DFT results

Experiment gives Ni2TiGa (Fm-3m) a volume of 12.71 Å³/atom (diffraction). With PET-OMat (a learned potential that was trained on PBE), at its own relaxed structure and not DFT's, we obtain for Heusler Ni2TiGa an atomic volume of 13 Å³/atom.
When GeO2 (P42/mnm) is measured, the bulk modulus is 265 GPa (rutile). With HSEsol, we obtain for rutile GeO2 (space group P42/mnm) a bulk modulus B0 of 272 GPa.
Calculations on gamma'-MoC (space group P63/mmc, no. 194) with LAK yield a bulk modulus B0 of 331 GPa.
As measured, CsCl (Pm-3m) has an electronic permittivity of 2.6 (square of refractive index). Calculations on α-CsCl with r2SCAN+rVV10 yield an ε∞ of 2.79.
As measured, Cr2AlC (P63/mmc) has a bulk modulus of 166 GPa (compression in a diamond-anvil cell). Calculations on Cr2AlC MAX phase with optB88-vdW yield a bulk modulus B0 of 174 GPa.
Calculations on orthorhombic YFeO3 (space group Pnma) with vdW-DF3-opt2 (remark: in its own antiferromagnetic order) yield a magnetization M of 0.0 μB per atom.
Calculations on dhcp La with r2SCAN+rVV10 yield a local spin moment on La of 0.00 μ_B.
Experimentally, SrPbO3 (Pnma) has a band gap of 1.76 eV (optical). Calculations on orthorhombic SrPbO3 (space group Pnma, no. 62) with B3LYP yield a calculated smallest valence-to-conduction band separation at the same k-point of 1.65 eV.
In the lab, YbTe (Fm-3m) shows a zone-centre LO phonon of 145 cm⁻¹ (IR). Calculations on rock-salt YbTe with vdW-DF2 (remark: the same as its TO mode, since it is a metal in this method) yield a longitudinal optical phonon frequency at the Γ point of 92.9 cm⁻¹.
Experimentally, HfCo2 (Fd-3m) has a volume of 13.68 Å³/atom (diffraction). With rVV10, we obtain for C15 HfCo2 an atomic volume of 14 Å³/atom.
With BLYP, we obtain for Na3Li(SO4)2·6H2O (space group R3c) an atomic volume of 10 Å³/atom.
Calculations on scheelite SrWO4 (space group I41/a, no. 88) with GGA-PBEsol yield an atomic volume of 14 Å³/atom.